DFT results

Q: What does PBEsol give for triclinic Pb₄Mg₄Te₃SSe₄ (P1)?
A: The computed minimum direct band gap is 0.538 eV.

Task: estimate the ωB97X result for cubic YbKBr₃ (Pm3̄m) (remark: 4f levels left out).
Answer: computed minimum direct band gap 9.638 eV

Q: What does LDA give for monoclinic CsCN₅O₂ (Cc)?
A: The computed minimum direct band gap is 2.758 eV.

Q: What does HSE06 give for trigonal Nb₂SrSe₆ (P3̄1m)?
A: The computed minimum direct band gap is 1.377 eV and the median energy of optical transitions is 2.962 eV.

Task: estimate the GLLB-SC result for orthorhombic ordered Ge₀.₅Si₀.₅O₂ (C222₁) (+1.5% biaxial strain in the (010) plane, other dimensions held).
Answer: computed minimum direct band gap 7.722 eV

Task: estimate the rSCAN result for orthorhombic TaBiBa₂O₆ (Pmm2) (-1% uniaxial strain along [010]).
Answer: computed minimum direct band gap 2.634 eV
In experiments on TaBiBa2O6 (R-3), the band gap is 3.2 eV (film, 40 nm, optical absorption).

Task: estimate the HSE06 result for LiScHf2O6 (R3) (on the lattice of LiScPb2O6).
Answer: computed minimum direct band gap 6.400 eV

Task: estimate the HSE06 result for rhombohedral HgMg₅SSe₅ (R3).
Answer: computed minimum direct band gap 2.794 eV

Task: estimate the HSEsol result for trigonal Sb₄S₃Se₂Te (P3m1).
Answer: computed minimum direct band gap 0.655 eV

Q: What does r²SCAN+D3(BJ) give for rhombohedral SrB₂PbO₆ (R3̄) (-1.5% biaxial strain in the (0001) plane)?
A: The computed minimum direct band gap is 3.341 eV.

Q: What does HSE06 give for orthorhombic Ag₂AsOF₅ (Imm2)?
A: The computed minimum direct band gap is 3.314 eV.

Q: What does MS1 give for rhombohedral WIn₆O₁₂ (R3̄)?
A: The computed minimum direct band gap is 2.608 eV.

Task: estimate the HSE06 result for trigonal MgPbSrH₆ (P3m1).
Answer: computed minimum direct band gap 3.032 eV and median energy of optical transitions 5.384 eV

Task: estimate the HSE06 result for orthorhombic In₂Sc₃YN₆ (Amm2) (-3.6% biaxial strain in the (001) plane).
Answer: computed minimum direct band gap 2.065 eV

Task: estimate the SCAN+rVV10 result for trigonal boron monoselenide (P3̄m1).
Answer: computed minimum direct band gap 3.447 eV

Task: estimate the HSE06 result for trigonal SnPbMgTe₃ (P3m1).
Answer: computed minimum direct band gap 0.949 eV